Simulation summary

Calculations on 2H-stannic sulfide (uniaxial strain ε = +0.8% along [11-20]) with rev-vdW-DF2 yield a V/N of 23.1 A^3/atom. Calculations on Sn2Si2Ge (R3m) with PET-OMat-S (machine-learned potential) yield a V/N of 27.1 A^3/atom. With PET-MAD-S 1.6+D3(BJ) (machine-learned potential), we obtain for Zr2PbGeS6Se2 (Cm) (-0.5% (100) biaxial strain) (remark: without LO-TO splitting) a maximum zone-center phonon frequency (no LO-TO splitting) of 524 1/cm. With r2SCAN meta-GGA, we obtain for Rb2KNa3F6 (C2) an enthalpy of formation of -2.86 eV atom⁻¹. Calculations on CaMg2ZnBi2N6 (P1) with r2SCAN+D3(BJ)-ATM yield a V/N of 15.0 A^3/atom. With r2SCAN meta-GGA, we obtain for platinum monogermanide (P3m1) (in the unit cell of SnGe) a N(E) within ~0.2 eV of EF of 0.741 states/eV per atom. With DFT (PBEsol), we obtain for Sc3Te2Se (P-3m1) a lowest zone-center optical phonon frequency (negative if imaginary) of 98.14 1/cm. Calculations on AcCuSO6 (P312) with r2SCAN+rVV10 yield a conduction-band effective mass of 1.80 m0. With rev-vdW-DF2, we obtain for h-boron nitride ([0001], [1-100] shear strain component = +1.5%) (remark: doubtful: the differences between the cells may be largely numerical noise or rounding) a lowest zone-center optical phonon frequency (negative if imaginary) of 81.74 1/cm. With HSE06 hybrid DFT, we obtain for YRuAl2 (Cmcm) an enthalpy of formation of -0.69 eV atom⁻¹. Calculations on KRhO2 (R-3m) with r2SCAN meta-GGA yield a lowest zone-center optical phonon frequency (negative if imaginary) of 140.3 1/cm, an isotropic average of the lattice thermal conductivity tensor at 300 K of 35.69 W m-1 K-1, a κL (⊥ c, 300 K) of 47.67 W m-1 K-1 and a mean phonon thermal conductivity κph at 300 K, excluding phonon-isotope scattering of 37.00 W m-1 K-1. Calculations on TiPtAl5 (P4/mmm) with MS2 (remark: doubtful: it includes the strain energy of another functional's geometry) yield an enthalpy of formation of -0.53 eV atom⁻¹. With r2SCAN meta-GGA, we obtain for SrMg6Al2 (P4/mmm) a N(E) within ~0.2 eV of EF of 0.350 states/eV per atom. Calculations on Ga4P2AsSb (I-42m) with PET-OMAD-S (machine-learned potential) yield a V/N of 22.6 A^3/atom. Calculations on Mg2Zn3O5 (R3m) with DFT-LDA yield a conduction-band effective mass of 0.22 m0. With r2SCAN meta-GGA, we obtain for Ca2Mn3AgGe4 (C222) a net spin moment of 1.21 Bohr magnetons per atom. With vdW-DF-cx, we obtain for IrAgZn4Si2 (P-6m2) an enthalpy of formation of -0.03 eV atom⁻¹. With DFT (PBEsol), we obtain for NaPrSe2 (R-3m) a V/N of 26.4 A^3/atom. Calculations on ZrAuCuAl (F-43m) (on the lattice of ZrNiCuAl) with HISS yield a calculated Eg of 0.00 eV. With DFT (PBEsol), we obtain for MoAu2Ag (P4/mmm) a bulk modulus B0 of 183 GPa. With HSE06 hybrid DFT, we obtain for GeSi3O8 (Cmmm) a calculated Eg of 6.15 eV. Calculations on MgAlInS4 (P222) with DFT-LDA yield a directionally averaged hole effective mass (harmonic mean) of 1.295 m0. With OFR2, we obtain for Ir4Mg3In5 (P-43m) an enthalpy of formation of -0.26 eV atom⁻¹. Calculations on KNa3N4Cl2 (Cm) with r2SCAN meta-GGA yield a N(E) within ~0.4 eV of EF of 0.423 states/eV per atom, a frequency of the highest optical mode at Γ in the computed cell of 1919 1/cm and a formation energy referenced to the C2/m phases of K2N2Cl and Na2N2Cl of 15.22 meV/atom. With r2SCAN+SOC, we obtain for Zr2Ta2SiGe (Imma) (+2% (001) biaxial strain) a N(E) within ~0.4 eV of EF of 0.446 states/eV per atom, an energy difference ΔE with respect to the unstrained lattice of 15.96 meV/atom and an avg. in-plane stress (+ = tension) of 6.607 GPa. With HSE06 hybrid DFT, we obtain for InAuSb2 (Pmm2) (in the unit cell of InGaSb2) (remark: doubtful: the cells may differ in a second way, such as a distortion that only some of them made, so their differences needn't come from the stated change) a N(E) within ~0.2 eV of EF of 0.403 states/eV per atom and a Fermi velocity averaged over the Fermi surface of 10.22 10⁵ m/s. With PET-OMat-S (machine-learned potential), we obtain for TaTiGeSi3 (C2) a lowest zone-center optical phonon frequency (negative if imaginary) of 135.2 1/cm. With SevenNet-l3i5 (machine-learned potential), we obtain for YLuZnIn (I4/mmm) (remark: doubtful: it relaxed to a cell whose proportions differ from the given one's by over 8%) a transverse elastic wave velocity in the polycrystal of 1.423 km s⁻¹ and a θD from elastic constants of 165.4 K. Calculations on half-Heusler LiZnAs (F-43m) with PBEsol on HSE06 bands + SOC yield an electron mobility averaged over all directions at 300 K of 798.2 cm2/V·s and a one-third of the trace of the hole mobility tensor at 300 K of 203.8 cm2/V·s. Experimentally, LiZnAs (F-43m) has an electron mobility of 4.8 cm²/(V s) and a hole mobility of 30 cm²/(V s) (1e+17 carriers per cm³, 295 K, Hall mobility, Hall effect). Calculations on K2NaLiTe2 (P-4m2) with r2SCAN meta-GGA yield a lattice parameter along the a axis of 4.955 Å, a c of 8.001 Å, a D_calc of 3.071 g/cm³, a nearest-neighbor distance averaged over all atoms of 3.192 Å and an average bond length from Te to its 4 closest atoms of 3.011 Å. Calculations on stannite CZGeSe (-3.6% uniaxial deformation along [100], cell otherwise fixed) with DFT-LDA yield a lowest zone-center optical phonon frequency (negative if imaginary) of 55.27 1/cm. Calculations on MgCd2Zn5O8 (P3m1) with DFT (PBEsol) (remark: without LO-TO splitting) yield a maximum zone-center phonon frequency (no LO-TO splitting) of 589 1/cm.